{"formula": "CoNi4Pt3", "sg": "P4/mmm, no. 123", "xc": "DFT (r2SCAN)", "elastic tensor component C13 [GPa]": 199.8, "elastic tensor component C33 [GPa]": 265.3, "elastic tensor component C44 [GPa]": 137.2, "largest local spin magnetic moment μ_spin [Bohr magnetons]": 2.077, "νH": 0.328, "longitudinal wave velocity of the polycrystalline aggregate [km s⁻¹]": 4.903}
{"formula": "corundum-type V2O3", "sg": "R-3c", "case": "+1.6% uniaxial strain along [0001]", "xc": "DFT (PBEsol)", "remark": "doubtful", "V/N [Å³ per atom]": 9.4, "observed": "unstrained V2O3 (R-3c): volume = 9.88 Å³/atom (diffraction)"}
{"formula": "LaLuO3", "sg": "P-6m2", "xc": "r2SCAN+D3(BJ)", "remark": "without LO-TO splitting", "highest optical phonon frequency at Γ [cm^-1]": 638}
{"formula": "GdMg10Y", "sg": "C2/m, no. 12", "xc": "MACE-MPA-0 (machine-learned potential)", "E_f [eV/atom]": -0.04}
{"formula": "Ga4InP5", "sg": "R3m, no. 160", "xc": "PET-OMat-S (machine-learned potential)", "minimum optical phonon frequency ω_min at the Γ point (imaginary modes negative) [cm^-1]": 47.15}
{"formula": "Hf3Zn2In", "sg": "P4/mmm", "xc": "DFT (PBEsol)", "V/N [Å³ per atom]": 18.5}
{"formula": "AlBa2Zn", "sg": "P4/mmm, no. 123", "xc": "mBEEF", "E_f [eV/atom]": -0.11}
{"formula": "Ag2SnSTe2", "sg": "Cmc21", "xc": "optPBE-vdW", "arithmetic mean of the Voigt and Reuss shear moduli [GPa]": 10.12, "VRH-averaged elastic modulus E [GPa]": 27.84, "max. Γ phonon freq. (computed cell) [cm^-1]": 254.4, "νH": 0.376, "longitudinal wave velocity of the polycrystalline aggregate [km s⁻¹]": 3.049, "S-wave velocity of the polycrystalline material [km s⁻¹]": 1.359}
{"formula": "β-Sn", "case": "-1% (110) biaxial strain", "xc": "hybrid DFT (HSE06)", "average DOS within approximately ±0.2 eV of the Fermi level [states/eV per atom]": 0.412, "Fermi velocity averaged over the Fermi surface [10⁵ m/s]": 14.43, "strain energy per atom [meV/atom]": 1.598, "average in-plane stress (σxx + σyy)/2 (tensile > 0) [GPa]": -1.023}
{"formula": "Ba3Pd3Zn3GaSi2", "sg": "Cm", "xc": "DFT (r2SCAN)", "V/N [Å³ per atom]": 23.8}
{"formula": "W2Mo", "sg": "Cmmm", "xc": "DFT (PBEsol)", "minimum optical phonon frequency ω_min at the Γ point (imaginary modes negative) [cm^-1]": 123.2}
{"formula": "Ca3GeO5", "sg": "P-43m, no. 215", "xc": "DFT (PBEsol)", "elastic tensor component C44 [GPa]": 45.16, "νH": 0.363, "longitudinal wave velocity of the polycrystalline aggregate [km s⁻¹]": 6.368, "S-wave velocity of the polycrystalline material [km s⁻¹]": 2.956, "Debye temperature derived from elastic moduli [K]": 409.6}
{"formula": "rock salt InN", "sg": "Fm-3m, no. 225", "case": "uniaxial ε_[110] = +3%, ε⊥ = 0", "xc": "DFT (PBEsol)", "average DOS within approximately ±0.2 eV of the Fermi level [states/eV per atom]": 0.069, "strain energy per atom [meV/atom]": 10.82, "uniaxial stress (tension positive) [GPa]": 8.899}
{"formula": "MgAg2SnS4", "sg": "I-42m", "xc": "PET-OMAD-S (machine-learned potential)", "elastic tensor component C44 [GPa]": 24.93, "νH": 0.360, "longitudinal wave velocity of the polycrystalline aggregate [km s⁻¹]": 4.292, "S-wave velocity of the polycrystalline material [km s⁻¹]": 2.008, "Debye temperature derived from elastic moduli [K]": 235.9}
{"formula": "InNa5O4", "sg": "P2/m, no. 10", "xc": "r2SCAN+rVV10", "calculated Eg (direct) [eV]": 2.072}
{"formula": "In4BiP3", "sg": "P-43m", "xc": "BLYP", "V/N [Å³ per atom]": 31.9}
{"formula": "Ag2Ga2S3Te", "sg": "C2, no. 5", "case": "+3% (001) biaxial strain", "xc": "TASK", "calculated energy gap [eV]": 1.83}
{"formula": "AgF2", "sg": "P2_1/c, no. 14", "xc": "hybrid DFT (HSE06)", "average DOS within approximately ±0.2 eV of the Fermi level [states/eV per atom]": 0.395}
{"formula": "Br2Cl4Cs2Hf", "sg": "C2/m, no. 12", "case": "+3% (100) biaxial strain", "xc": "DFT (r2SCAN)", "remark": "without LO-TO splitting", "highest optical phonon frequency at Γ [cm^-1]": 304}
{"formula": "SnTi3", "sg": "Pm-3m, no. 221", "case": "-1.6% (001) biaxial strain", "xc": "BEEF-vdW", "V/N [Å³ per atom]": 18.0}
{"formula": "rhombohedral BaTiO3", "sg": "R3m", "case": "at 16 GPa", "xc": "rigid-ion Morse (force field)", "V/N [Å³ per atom]": 11.8, "observed": "BaTiO3 (R3m) at ambient pressure: volume = 12.84 Å³/atom (diffraction)"}
{"formula": "Nd2O3", "sg": "C2/m", "xc": "DFT (PBEsol)", "V/N [Å³ per atom]": 14.5, "observed": "Nd2O3 (P321): volume = 15.35 Å³/atom (diffraction)"}
{"formula": "AlCOY", "sg": "P6_3mc, no. 186", "xc": "MACE-MPA-0+D3(BJ) (machine-learned potential)", "V/N [Å³ per atom]": 13.3}
{"formula": "HfPbSe3Te", "sg": "P3m1", "case": "+2.4% biaxial strain in the (0001) plane", "xc": "r2SCAN+D3(BJ)", "average DOS within approximately ±0.2 eV of the Fermi level [states/eV per atom]": 0.172, "strain energy per atom [meV/atom]": 10.14, "average in-plane stress (σxx + σyy)/2 (tensile > 0) [GPa]": 2.337}